Calculated properties

Calculations on the (110) surface of Ca2V2O7 (calcium pyrovanadate) (space group C2/m, No. 12) (11.2 Å film) with r2SCAN+D3(BJ)-ATM yield a calculated band gap of 3.72 eV. Experimentally, bulk Ca2V2O7 (P-1) has a band gap of 2.67 eV (powder, UV-visible absorption edge).
With DFT (PBEsol), we obtain for a slab model of the (100) surface of CaFeNiAs2 (about 8 Å thick, with Bi for the outermost As) a calculated band gap of 0.00 eV.
With N12-SX, we obtain for GaPTe2Se2 (space group P1) a calculated band gap of 1.68 eV.
With HSEsol, we obtain for Li2TlMnBr6(100) surface (space group P-1, No. 2) (20.8 Å film) (remark: doubtful: the cells may differ in a second way, such as a distortion that only some of them made, so their differences needn't come from the stated change) a calculated band gap of 0.52 eV.
Calculations on Mg5STeSe3 (space group Cm, No. 8) with hybrid DFT (HSE06) yield a calculated band gap of 2.78 eV.
Calculations on the (001) surface of NaInSi2O6 (space group C2/c) (5.1 Å film) with HISS yield a calculated band gap of 3.83 eV.
Calculations on the (100) surface of LaCoO3 (lanthanum cobaltite) (space group Pnma, No. 62) (8.0 Å film) with hybrid DFT (HSE06) (remark: doubtful) yield a calculated band gap of 1.25 eV. As measured, bulk LaCoO3 (R-3c) has a band gap of 0.3 eV.
With DFT (PBEsol), we obtain for YLu3S4Te2 (space group C2, No. 5) (remark: doubtful: it relaxed to a cell whose proportions differ from the given one's by over 8%) a calculated band gap of 1.46 eV.
With hybrid DFT (HSE06), we obtain for the (100) surface of Ni5Al3 (space group Pbam) (4.9 Å film) a calculated band gap of 0.00 eV.
With rev-vdW-DF2, we obtain for the (010) surface of VCr5 (space group Cmmm) (12.0 Å film) a calculated band gap of 0.00 eV.
With hybrid DFT (HSE06), we obtain for MoP (molybdenum phosphide) (space group Pnma, No. 62) a calculated band gap of 0.00 eV. In experiments on MoP (P-6m2), the band gap is 0 eV (a metal, no gap).
Calculations on Ta4In(100) surface (space group C2/m, No. 12) (20.3 Å film) with DFT (PBEsol) yield a calculated band gap of 0.00 eV.
Calculations on ScMo5 (space group C2/m, No. 12) with DFT (r2SCAN) yield a calculated band gap of 0.00 eV.
Calculations on V2IrC(11-20) surface (space group R3m, No. 160) (7.1 Å film) with DFT (r2SCAN) yield a calculated band gap of 0.00 eV.
Calculations on monazite-type strontium selenate(001) surface (3.5 Å film) with DFT (PBEsol) yield a calculated band gap of 4.04 eV.
Calculations on the (001) surface of NbWB (space group Cmcm) (4.7 Å film) with hybrid DFT (HSE06) yield a calculated band gap of 0.00 eV.
Calculations on a slab model of the (110) surface of Mg4AgIn5 (about 9 Å thick, with Sn for the outermost In) with DFT (PBEsol) yield a calculated band gap of 0.00 eV.
Calculations on FeIr5 (space group Cm, No. 8) with HSE12s yield a calculated band gap of 0.00 eV.
With r2SCAN+D3(BJ)-ATM, we obtain for the (100) surface of RbLi2F3 (space group I4/mmm) (5.8 Å film) a calculated band gap of 6.54 eV.
Calculations on La3Ni2N3SbP (space group Cmcm, No. 63) with hybrid DFT (HSE06) yield a calculated band gap of 0.00 eV.
Calculations on the (100) surface of HfRh2Al5 (space group I4/mmm) (6.1 Å film) with DFT (r2SCAN) yield a calculated band gap of 0.00 eV.
With DFT (LDA), we obtain for NiAu2Zn3(110) surface (space group P4/mmm, No. 123) (8.5 Å film) a calculated band gap of 0.00 eV.
Calculations on SrAu5Zn(100) surface (space group I-4m2, No. 119) (7.1 Å film) with DFT (PBEsol) yield a calculated band gap of 0.00 eV.
With DFT (LDA), we obtain for InSb2Se4 (space group C2/m) a calculated band gap of 0.00 eV.